## In3AlPAs3 (No. 156)
PBEsol0 results
computed direct gap E_g,dir: 1.508 eV

## MgGeN2 (No. 156)
DFT (LDA) results
computed direct gap E_g,dir: 0.227 eV
experiment: MgGeN2 (Pna21): band gap = 4.28 eV (film, optical transmittance)

## In2BiF (No. 129)
PBE+D3(BJ) results
volume: 25.5 Å³ per atom

## MgF2 (Pa-3)
revPBE+D3(BJ) results
enthalpy of formation: -3.39 eV atom⁻¹
experiment: MgF2 (sellaite, P42/mnm): formation enthalpy = -1124.2 kJ/mol (298.15 K)

## Sn2Al (I4/mmm)
DFT-PBEsol results
density of states within about 0.2 eV of the Fermi energy: 0.573 states/eV per atom

## AuBr (No. 138), (001)-plane biaxial strain: -0.8%
PBE+D3(BJ) results
cell parameter a: 4.172 angstrom
unit-cell edge length c: 12.47 angstrom
mass density: 8.472 g/cc
avg. NN distance r_NN: 2.489 angstrom
minimum distance from Au to its nearest neighbors: 2.489 angstrom
distance from Au to its farthest first-shell neighbor: 2.489 angstrom
experiment: unstrained AuBr (P42/ncm): a = 4.296, c = 12.146 Å (diffraction); unstrained AuBr (phase not stated): density = 7.9 g/cm³

## YSiGeNbO8 (No. 119)
DFT (r2SCAN) results
enthalpy of formation: -2.85 eV atom⁻¹

## 1T-RhTe2 (No. 164), (0001)-plane biaxial strain: +1.2%
DFT-PBEsol results
cell parameter a: 3.954 angstrom
unit-cell edge length c: 5.231 angstrom
mass density: 8.395 g/cc
avg. NN distance r_NN: 2.643 angstrom
minimum distance from Rh to its nearest neighbors: 2.643 angstrom
distance from Rh to its farthest first-shell neighbor: 2.643 angstrom
experiment: unstrained RhTe2 (CdI2 type, P-3m1): a = 3.92, c = 5.41 Å (high-temperature form, quenched from 1200 C, X-ray diffraction); unstrained RhTe2 (P-3m1): density = 8.26 g/cm³ (X-ray density)

## Sr6CN2S (No. 123)
SevenNet-0 (machine-learned potential) results
enthalpy of formation: -0.32 eV atom⁻¹

## Ge3Si3N8 (P-6), -0.75% biaxial strain in the (0001) plane
PET-OMat-S+D3(BJ) (machine-learned potential) results
volume: 11.3 Å³ per atom

## TiTaC2 (No. 123)
DFT (LDA) results
volume: 10.3 Å³ per atom

## WVC2 (No. 25), (100)-plane biaxial strain: -1.5%
PET-MAD-S 1.6 (machine-learned potential) results
volume: 9.6 Å³ per atom

## IrCo2NiCu4 (No. 123)
DFT-PBEsol results
enthalpy of formation: 0.23 eV atom⁻¹

## InS, sheet
PET-OMAD-S (machine-learned potential) results
remark: without LO-TO splitting
highest phonon wavenumber at q = 0 (without LO–TO splitting): 288 1/cm

## Li2SnTeO6 (No. 146)
DFT (LDA) results
effective mass of electrons: 0.48 m0

## LaB12Pb (No. 123)
MACE-MPA-0 (machine-learned potential) results
softest optical mode frequency at q = 0 (negative if unstable): 62.27 1/cm